Crystal & Space group & Case & experiment & Theory & Remark & Result \\
\hline
Ag2O3Si & P2_12_12_1 & +0.8% uniaxial strain along [010] & - & r²SCANh & - & theoretical minimum direct band gap 1.794 eV \\
FeNTi & P4/nmm & spins parallel & - & rVV10 & - & net magnetization 0.64 μB/atom \\
6H-SZn & P6_3mc & +3% uniaxial strain along [11-20], other dimensions held & unstrained SZn (6H, P63mc): band gap 3.84 eV & MN12-SX & - & theoretical bandgap 2.96 eV \\
Al4Cr & I4/m & spins ferromagnetic & - & PBEsol & - & compression modulus 119 GPa \\
Bi2SnZn & Pmmn & - & - & r2SCAN & - & DOS near E_F (about ±0.2 eV) 0.451 states/eV per atom \\
Cl5Cs2Tl & I4mm & - & - & HSE06 & - & a-axis length 7.910 angstrom; unit-cell parameter c 9.865 angstrom; calculated density 3.484 g/cm3; mean nearest-neighbor separation 2.803 angstrom; shortest Cl–neighbor distance in the first coordination shell 2.455 angstrom; longest Cl–neighbour distance in the first coordination sphere 2.545 angstrom \\
As2BiLi12P & Imm2 & -1.2% uniaxial strain along [010] & - & r2SCAN & - & E_strain 0.947 meV per atom; axial stress under uniaxial loading (tensile positive) -1.179 GPa \\
LuN2Y & P-3m1 & +2.4% biaxial strain in the (0001) plane & - & WC & - & E_strain 18.98 meV per atom; average in-plane stress (tensile positive) 8.862 GPa \\
Li2Na2O2S2Ti & C2/m & at 16 GPa & - & r2SCAN & - & a-axis length 10.96 angstrom; b 3.123 angstrom; unit-cell parameter c 7.358 angstrom; calculated density 3.274 g/cm3; mean nearest-neighbor separation 2.013 angstrom; shortest O–neighbor distance in the first coordination shell 1.782 angstrom \\
BaO8SrZr3 & Cm & - & - & r²SCAN+rVV10 & doubtful & hole effective mass (harmonic mean over directions) 3.354 m0 \\
NbSi & Amm2 & - & - & r2SCAN & - & DOS near E_F (about ±0.4 eV) 0.437 states/eV per atom; energy relative to the Cmmm phase -11.83 meV per atom \\
HfCo2Ga & Pm-3m & - & - & PBEsol & - & configurational energy (Fm-3m ordering taken as zero) 105.6 meV per atom \\
NiPt3Te4 & Fmmm & +1% biaxial strain in the (001) plane & - & HSE06 & - & DOS near E_F (about ±0.2 eV) 0.069 states/eV per atom \\
AsBr2ClSr3 & P4/mmm & - & - & TM & - & mean atomic volume 33.4 Å³ per atom \\
B2NbW & P1 & P1 order with 55% unlike pairs & - & r2SCAN & - & ΔE_f -0.63 eV atom⁻¹ \\
Pt5Yb & Cm & -1% biaxial strain in the (001) plane & - & PBEsol & - & a-axis length 8.942 angstrom; b 5.199 angstrom; unit-cell parameter c 5.228 angstrom; calculated density 19.05 g/cm3; mean nearest-neighbor separation 2.693 angstrom; shortest Pt–neighbor distance in the first coordination shell 2.591 angstrom \\
A15 Cr3Rh & Pm-3n & +1% biaxial strain in the (001) plane, other dimensions held & - & HSE06 & - & DOS near E_F (about ±0.2 eV) 0.788 states/eV per atom; E_strain 4.891 meV per atom; average in-plane stress (tensile positive) 6.600 GPa \\
triclinic NbS3 & - & - & a = 4.963, b = 6.73, c = 9.144 Å (single crystal, single-crystal X-ray diffraction, on the paper's own axes), density 4.143 g/cm³ (distorted ZrSe3 type) & HSE06+D3 & - & a-axis length 4.949 angstrom; b 6.688 angstrom; unit-cell parameter c 9.271 angstrom; calculated density 4.122 g/cm3; mean nearest-neighbor separation 2.229 angstrom; shortest Nb–neighbor distance in the first coordination shell 2.432 angstrom \\
In2S5Sc2Se & Cm & - & - & r²SCAN+D3(BJ) & - & mean atomic volume 23.9 Å³ per atom \\
C6N4 & P21/c & - & - & r²SCAN+D4 & doubtful: it includes the strain energy of another functional's geometry & ΔE_f 0.59 eV atom⁻¹ \\
MoS3Sr & Pm-3m & at 1.5 GPa & - & LDA & - & theoretical bandgap 0.00 eV \\
B2Br3I3 & Pm & - & - & MACE-MPA-0+D3(BJ) (machine-learned potential) & - & mean atomic volume 37.1 Å³ per atom \\
Ga2O5Pb2 & Immm & - & - & r2SCAN & - & theoretical bandgap 2.14 eV \\
Co4CuRhTi2 & P4/mmm & at 5 GPa & - & PBEsol & - & volumetric strain -2.104 % \\
CoGe2 & Cmce & - & CoGe2 (phase not stated): band gap 0 eV (metallic, no gap) & BEEF-vdW & - & theoretical bandgap 0.00 eV \\
4H-CGe & P6_3mc & -1.5% uniaxial strain along [0001] & - & LDA & - & theoretical bandgap 2.04 eV \\
Ca2GeNb2Sn & Cmcm & -0.5% uniaxial strain along [010] & - & HSE06 & - & theoretical bandgap 0.00 eV \\
In2Mg3Pt2 & R-3m & on the lattice of Mg3Ni2In2 & - & BEEF-vdW & - & DOS near E_F (about ±0.2 eV) 0.286 states/eV per atom \\
GaMn3 & P6_3/mmc & - & - & PET-OMat-S (machine-learned potential) & not the ground state & mean atomic volume 12.1 Å³ per atom \\
CoCuRuTa & Pmmm & - & - & AM05 & - & DOS near E_F (about ±0.2 eV) 0.840 states/eV per atom; average band velocity magnitude at E_F 2.438 10⁵ m/s; near-E_F spin polarization -47.74 %; largest single-site spin moment (m_max) 0.492 μB \\
La2Ni3 & Cmce & +2% uniaxial strain along [001] & - & MACE-MPA-0 (machine-learned potential) & - & E_strain 0.887 meV per atom; axial stress under uniaxial loading (tensile positive) 0.759 GPa \\
Ti3Mo2C2N3 & R3m & at 12 GPa & - & AM05 & - & DOS near E_F (about ±0.2 eV) 0.420 states/eV per atom \\